At the G0W0@r2SCAN (with r2SCAN's spin-orbit coupling added) level, ordered Ge₀.₂₅Si₀.₇₅C (space group Pmn2₁, no. 31) shows a calculated direct QP gap (G₀W₀+SOC) of 3.80 eV and a calculated energy difference between the lowest direct and fundamental quasiparticle gaps (G₀W₀ including spin–orbit coupling) of 0.26 eV.
According to r2SCAN, BaMgBiH (space group P4/nmm, no. 129) has a magnetization M of 0.00 μ_B/atom.
According to HSE06, Mg₂ZnV₂O₈ (space group Cmce, no. 64) has a lattice thermal conductivity along the most conductive direction at room temperature from the Boltzmann transport equation with HSE06 of 3.65 W/m·K.
At the r2SCANh level, Ba₄Zr₃TiO₁₂ (space group I4mm, no. 107) (remark: without LO-TO splitting) shows an ω_max(Γ) of 804 cm^-1.
According to a learned potential, harmonic, on a structure that the potential relaxed and DFT didn't, ZrO (zirconium(II) oxide) (space group C2/m, no. 12) has a minimum optical mode frequency at Γ from a machine-learning force field (MLFF, imaginary modes negative) of 132 cm^-1, a maximum phonon frequency at Γ from a machine-learned interatomic potential (no NAC) of 540 cm^-1, a lowest vibrational wavenumber among modes that double the unit cell (machine-learned force field, negative when imaginary) of 73 cm^-1, a MLIP minimum phonon frequency ω_min (negative if imaginary, otherwise 0) of 0 cm^-1, a highest phonon frequency from a machine-learned interatomic potential of 544 cm^-1 and a first moment of the normalised phonon DOS from a machine-learned potential of 305 cm^-1.
According to r2SCANh, La₄Ti₃O₁₂ (space group P31c, no. 159) has a calculated lowest direct bandgap of 4.32 eV, a bandgap calculated with spin–orbit coupling (SOC) of 4.31 eV, a density of 6.21 g cm⁻³ and a formation energy with respect to competing phases of 37 meV/atom. In the lab, La4Ti3O12 (R-3) shows a band gap of 3.95 eV (powder, diffuse reflectance onset).
According to HSE06, Ti2N2ICl (space group Pmma) has a calculated lowest direct bandgap of 0.95 eV.
According to phonons alone in r2SCAN, at 300 K, Sc₄SiSe₃ (space group I4/mmm, no. 139) (spin-orbit: if heavy) has a ρph(300 K) from r2SCAN with any SOC correction of 22.72 μΩ-cm and an electron MFP at room temperature (r²SCAN, incl. SOC correction if any) of 7.7 nm.
At the r2SCAN+U level, AgPb₂Cu₂V₃O₁₂ (space group I4₁/a, no. 88) (remark: the magnetic order is undecided) shows a largest local moment of 0.74 Bohr magnetons, a saturation magnetic polarisation Js of 0.00 T and a lowest energy among non-FM spin configurations, referenced to FM of 0.0 meV per magnetic atom.
According to r2SCAN+U, NaNiO2 (space group C2/m) has a mean atomic volume of 9.9 Å^3/atom.
At the r2SCAN level, Ba2Pd (space group P42/mnm) shows a width of the hyperbolic energy window of 0.00 eV, a chroma C* of 24, a CIELAB L* of 74, a colour coordinate a* of 8, a CIELAB b* of 23 and a smallest principal plasma frequency ħω_p of 1.73 eV.
According to r2SCAN+rVV10, a (101)-oriented surface of ZnIn₂Ga₂As₄Te (space group P1, no. 1) has a surface energy γ of 0.73 J/m^2.
At the derived from AMSET without the carriers' screening of phonons (r2SCAN's bands fitted to HSE06's, with spin-orbit coupling), and from the phonons' Boltzmann equation (r2SCAN) level, Ag₂InGaTe₂Se₂ (space group Pc, no. 7) shows a dimensionless figure of merit at 900 K, optimized over hole concentration, with the phonon thermal conductivity scaled from 300 K of 1.61.
According to r2SCAN+rVV10, PbSiF₆ (lead fluosilicate) (space group R3̄m, no. 166) has a magnetization M of 0.00 μ_B/atom.
According to a fit to the RPA's screening (on r2SCAN's bands), SrTa2Si4O14 (space group Amm2) has a screening wave vector of 1.27 Å⁻¹.
According to Boltzmann equation in r2SCAN, Al₂GeSe (space group I4̄2d, no. 122) (temperature: 300) has a Tr(κL)/3 (r2SCAN, T = 300 K) of 22.6 W/m·K, a minimum principal component of κph(300 K) from the BTE at the r²SCAN level of 21.68 W/m·K, a highest-to-lowest directional ratio of lattice thermal conductivity κl at room temperature obtained by solving the BTE with r2SCAN force constants of 1.06, an average phonon linewidth-to-frequency ratio at room temperature from the Boltzmann transport equation with r2SCAN of 0.80 % and a fraction of the phonon thermal conductivity carried by interband tunneling at room temperature (r2SCAN BTE) of 1.00 %.
At the r2SCAN level, Rb₅AlO₄ (space group Pnma, no. 62) shows a formation enthalpy of -1.79 eV atom⁻¹.
According to B3LYP, Zn₃BeSe₄ (space group P4̄3m, no. 215) has a calculated energy gap of 2.98 eV.
At the derived from AMSET without the carriers' screening of phonons (r2SCAN's bands fitted to HSE06's, with spin-orbit coupling), and from the phonons' Boltzmann equation (r2SCAN+U) level, Bi₂NiO₄ (space group P4/ncc, no. 130) (temperature: 300) shows a dimensionless figure of merit at 600 K, optimized over hole concentration, with the phonon thermal conductivity scaled from 300 K of 0.12.
According to r2SCAN, L12-ordered CoNi₃ has a mean atomic volume of 10.6 Å^3/atom.
At the r2SCAN level, a (101)-oriented surface of Ca₂CrRe₂O₁₂ (space group P2₁, no. 4) (no spin) shows an ionization potential (IP) of 7.46 eV.
According to r2SCAN, Na2LiMgB6C6 (space group R3) has a mean atomic volume of 9.6 Å^3/atom.
At the r2SCAN level, AgZnSe₂ (space group P4̄m2, no. 115) shows a density of 5.69 g cm⁻³, a formation energy with respect to competing phases of 103 meV/atom, a cohesive energy of 2.73 eV atom⁻¹ and a D(EF) of 0.48 per eV per atom.
According to HSE06+D3, TeO₂ (tellurium(IV) oxide) (space group Fdd2, no. 43) has a calculated energy gap of 4.39 eV. When TeO2 (amorphous) is measured, the optical gap is 3.79 eV (UV optical absorption).